Simulation summary

GdPtHgCd in F4̄3m, cubic; DFT (PBE); cell parameter a: 7.042 Å; D_calc: 12.66 g/cc; mean nearest-neighbour (NN) spacing: 3.049 Å; shortest Pt–neighbor distance in the first coordination shell: 3.049 Å; maximum first-shell Pt–neighbour separation r_max: 3.049 Å
TiPbS2Se2 in P3m1, +0.75% biaxial strain in the (0001) plane; rev-vdW-DF2; density of states N(E) averaged over approximately EF ± 0.2 eV: 0.308 states/eV per atom
La₂FeHfS₆ in Fm3̄m, cubic; DFT (PBEsol); volume: 19.7 Å³/atom
ZrO₂ in P4₂/nmc, tetragonal, +1% uniaxial strain along [110]; PBE0@PBE; calculated min. direct gap: 6.822 eV; vs measured: ZrO2 (tetragonal, P42/nmc): smallest direct gap 5.87 eV (film, nanostructure, 5 nm layers in Al2O3 nanolaminate, Al2O3 absorption subtracted, optical transmission and reflection)
CuGaSeTe in Cc, monoclinic, +2% biaxial strain in the (100) plane, other dimensions held; DFT (PBE); E(ε) − E(0): 7.574 meV atom⁻¹; avg. in-plane stress (+ = tension): 2.339 GPa
AlGa in P4/mmm, at 8 GPa; r2SCAN meta-GGA (remark: doubtful); density of states N(E) averaged over approximately EF ± 0.2 eV: 0.323 states/eV per atom
Ta2O5 in Cmmm, -2% biaxial strain in the (100) plane; rVV10; calculated min. direct gap: 2.791 eV; vs measured: unstrained Ta2O5 (Amm2): band gap 4.0 eV (powder, diffuse reflectance)
Zr₂PtSe₆, 2D form; HSE06 hybrid DFT; calculated VBM–CBM gap: 1.22 eV
In₂Te₃, 2D form, +2.25% biaxial strain in its plane; DFT (PBE); WF: 5.51 eV
Mn₂FePtNi₄ in Pmm2, orthorhombic; r2SCAN meta-GGA (remark: doubtful); volume: 12.2 Å³/atom
α-quartz SiO₂, +2% uniaxial strain along [0001]; HSE06@PBE; calculated VBM–CBM gap: 7.62 eV; vs measured: unstrained SiO2 (hexagonal, P3121): band gap 8.9 eV (direct)
SnGeSi10 in Cm, -2.4% biaxial strain in the (010) plane; DFT (PBE); volume: 21.0 Å³/atom
CdHgSeTe in Pmm2; Stillinger-Weber (force field); volume: 30.8 Å³/atom
SiGeC14 in Imm2; HSE06@PBE; calculated min. direct gap: 2.528 eV
LaScAl₂O₆ in Imm2, orthorhombic; r2SCAN+rVV10; effective mass of electrons: 1.63 m₀
HfNbN2 in Imma, at 2.5 GPa; DFT (PBEsol); density of states N(E) averaged over approximately EF ± 0.4 eV: 0.363 states/eV per atom
orthorhombic CsAgCl₂; PBE0@PBE; calculated min. direct gap: 5.055 eV
PbZnS₂ in R3m, rhombohedral; DFT (PBEsol); enthalpy of formation: -0.50 eV per atom
ilmenite-type MnGeO₃ in R3̄, rhombohedral; DFT (PBEsol); maximum local spin moment: 4.279 μB; vs measured: ordered moment 4.6 μB (for Mn, at 4.2 K, by neutron diffraction, on a powder)
InS, 2D form; HSE06@PBE; E_vac − E_CBM: 4.44 eV
InSe, 2D form; DFT (PBE); lowest optical phonon frequency at Γ (imaginary shown as negative): 32.72 cm-1
Sc₂CoRuO₆ in C2/m, monoclinic; DFT-LDA (remark: doubtful: it includes the strain energy of another functional's geometry); enthalpy of formation: -2.43 eV per atom
Li₄VCr₃O₈ in C2, monoclinic; PBE+U; net spin moment: 0.06 μB/atom
ordered W₀.₂₅Mo₀.₇₅S₂ in Pmm2, orthorhombic, -0.75% biaxial strain in the (010) plane; rev-vdW-DF2; calculated VBM–CBM gap: 0.87 eV